Calculated properties

1. Be3Mn4Si3O12S (P-43n): optB88-vdW (remark: in its own antiferromagnetic order) magnetization M 0.0 Bohr magnetons per atom
2. hexagonal CeCo3B2 (P6/mmm): vdW-DF-cx magnetization M 0.0 Bohr magnetons per atom
3. 1T-vanadium diselenide: SCAN magnetization M 0.4 Bohr magnetons per atom
4. pseudo-hollandite TlCr5Se8: BLYP (remark: in its own antiferromagnetic order) magnetization M 0.0 Bohr magnetons per atom
5. orthorhombic CsCeCdSe3 (Cmcm): AM05 magnetization M 0.2 Bohr magnetons per atom
6. trigonal EuMg2Sb2 (P-3m1): HSEsol (remark: in its own antiferromagnetic order) magnetization M 0.0 Bohr magnetons per atom; vs experimental value: saturation moment per atom = 1.4 μB (trigonal CaAl2Si2-type, single crystal, in a saturating field, 1.8 K, isothermal magnetization up to 5.5 T)
7. modified-fluorite ruthenium(IV) oxide: rVV10 magnetization M 0.0 Bohr magnetons per atom
8. chalcocyanite (copper(II) sulfate): optB86b-vdW (remark: in its own antiferromagnetic order) magnetization M 0.0 Bohr magnetons per atom
9. orthorhombic Ruddlesden–Popper La4310 (Cmce): revPBE+D3 (remark: in its own antiferromagnetic order) magnetization M 0.0 Bohr magnetons per atom
10. cubic Pd2TiIn (Fm-3m): HSE06 magnetization M 0.2 Bohr magnetons per atom
11. L12 TaRh3: optB86b-vdW magnetization M 0.0 Bohr magnetons per atom
12. monoclinic double perovskite Sr2YbNbO6: r2SCAN+D4 (remark: in its own antiferromagnetic order) magnetization M 0.0 Bohr magnetons per atom
13. orthorhombic CeRhAs (Pnma): rVV10 magnetization M 0.0 Bohr magnetons per atom
14. tetragonal LaCoGe3 (I4mm): HSE06 magnetization M 0.0 Bohr magnetons per atom
15. chalcopyrite manganese germanium diphosphide: vdW-DF2 (remark: in its own antiferromagnetic order) magnetization M 0.0 Bohr magnetons per atom
16. Mn15Si26 (I-42d): optB88-vdW magnetization M 0.0 Bohr magnetons per atom
17. Ca4GdO(BO3)3 (Cm): BLYP (remark: in its own antiferromagnetic order) magnetization M 0.0 Bohr magnetons per atom
18. A15 V3Sn (Pm-3n): vdW-DF3-opt2 magnetization M 0.0 Bohr magnetons per atom
19. B2 YIr (Pm-3m): SCAN magnetization M 0.0 Bohr magnetons per atom
20. L10 titanium aluminide: BEEF-vdW magnetization M 0.0 Bohr magnetons per atom
21. rutile NiF2 (P42/mnm): OFR2 (remark: in its own antiferromagnetic order) magnetization M 0.0 Bohr magnetons per atom
22. L12 ScRh3: B3LYP magnetization M 0.0 Bohr magnetons per atom
23. trigonal dichromium nitride (Cr2N) (P-31m): AM05 magnetization M 0.0 Bohr magnetons per atom
24. chalcopyrite copper iron sulfide: BEEF-vdW (remark: in its own antiferromagnetic order) magnetization M 0.0 Bohr magnetons per atom